First-principles data

According to PBEsol, cubic KNbO3 (biaxially strained by +2% in the (001) plane) has a volume of 13.0 Å³ per atom. In the lab, unstrained KNbO3 (P4mm) shows a volume of 12.98 Å³/atom (diffraction).

According to r2SCAN, SnGe4Si (P3m1) has a volume of 24.2 Å³ per atom.

According to LDA, V2CP MAX phase has a volume of 10.6 Å³ per atom.

At the PBEsol level, PtBi2 intermetallic (P31m) (biaxially strained by -4.5% in the (0001) plane) shows a volume of 24.8 Å³ per atom. In the lab, unstrained PtBi2 (Pa-3) shows a volume of 25.08 Å³/atom (diffraction).

According to MACE-MPA-0 (machine-learned potential), CsBa2 intermetallic (P6_3/mmc) has a volume of 79.9 Å³ per atom.

According to LDA, tungsten ruthenium oxide (WRu3O8) (Pmmm) (biaxially strained by +1% in the (001) plane) has a volume of 10.5 Å³ per atom.

At the MACE-MPA-0 (machine-learned potential) level, Au2AgSn intermetallic (Amm2) (+3% strain applied along the [001] axis) shows a volume of 19.7 Å³ per atom.

According to PET-MAD-S 1.6 (machine-learned potential), lithium oxide (Li2O) (Fm-3m) (biaxially strained by +1.2% in the (110) plane) has a volume of 8.1 Å³ per atom. When unstrained Li2O (Fm-3m) is measured, the volume is 8.23 Å³/atom (diffraction).

At the r2SCAN+rVV10 level, AgCuAl2 (P-6m2) (+2% biaxial strain in the (10-10) plane) shows a volume of 15.1 Å³ per atom.

At the PBEsol level, SnMoO5 (Amm2) shows a volume of 13.9 Å³ per atom.

At the PBE+D3(BJ) level, magnesium tin oxide (MgSn2O3) (P2_1/m) (+1.2% strain applied along the [010] axis) shows a volume of 17.1 Å³ per atom.

At the LDA level, h-BN (P63/mmc) shows a volume of 8.7 Å³ per atom. When BN (P63/mmc) is measured, the volume is 9.04 Å³/atom (diffraction).